Calculated properties

Compound & Symmetry & Case & Functional & Remark & Result & measured \\
\hline
W2SSe2Te & P3m1 & +0.8% biaxial strain in the (0001) plane & evGW0@r2SCAN & - & calculated VBM–CBM gap 1.03 eV & - \\
RhC6N6H3 & P-31m & - & hybrid DFT (HSE06) & - & calculated VBM–CBM gap 7.10 eV & - \\
Ir2Ni & P-3m1 & - & PBEsol+DMFT & - & maximum PM-phase persistent d-shell moment 0.165 Bohr magnetons; max. d-shell μ_inst 1.051 Bohr magnetons; quasiparticle mass enhancement 1.280 & - \\
Al2As2In3Sb3 & Cm & under biaxial strain of +2% in the (001) plane & hybrid DFT (HSE06) & - & V/N 30.4 A^3/atom & - \\
AlGa2N3 & C222 & - & DD-PBE0 & - & calculated VBM–CBM gap 3.98 eV & AlGa2N3 (alloy, P63mc): band gap 4.09 eV (film, photoluminescence peak) \\
Hg2S3Zn & Cc & - & DFT (r2SCAN) & - & threshold energy for strong absorption (10 per micrometer) 2.272 eV; reflectivity R(λ = 589 nm) 24.71 %; refractive index at 589 nm 2.921; k (589 nm) 0.381; refractive index at 193 nm 2.282; k (193 nm) 1.693 & - \\
Hg2P3SbSn2 & C2 & - & DFT-PBEsol & - & E_form 0.05 eV per atom & - \\
Ag3AuHg2O8 & P-1 & +2% axial strain along [100] at fixed cross-section & DFT (r2SCAN) & - & directional harmonic mean hole mass ⟨1/mh*⟩⁻¹ 3.513 m0; strain energy per atom 2.075 meV per atom; uniaxial stress (tension positive) 2.958 GPa & - \\
BiIn2NiPd & P3m1 & under biaxial strain of +2.25% in the (10-10) plane & DFT (r2SCAN) & doubtful & strain energy per atom 4.619 meV per atom & - \\
NbS3Sr & Pm-3m & - & BLYP & - & E_form -1.37 eV per atom & - \\
C16H4Cl4N4 & P-1 & at 4 GPa & r2SCAN+D3(BJ) & doubtful & electron band mass 1.15 m0 & - \\
Ga4SSe3 & P63mc & at 4.5 GPa & HSE06+D3 & - & calculated VBM–CBM gap 1.57 eV & - \\
CuPt5 & P4/mmm & - & DFT (LDA) & doubtful: it includes the strain energy of another functional's geometry & relative total energy (Cmmm phase taken as zero) 34.08 meV per atom & - \\
LaOSe & Cmce & - & MACE-MPA-0 (machine-learned potential) & - & E_form -2.72 eV per atom & - \\
Cu3V & Fm-3m & - & DFT-PBEsol & - & E_form 0.15 eV per atom & - \\
Ba2RuS6Sr & R-3 & - & MACE-MPA-0 (machine-learned potential) & - & lowest zone-center optical phonon frequency (negative if imaginary) -46.42 cm⁻¹ & - \\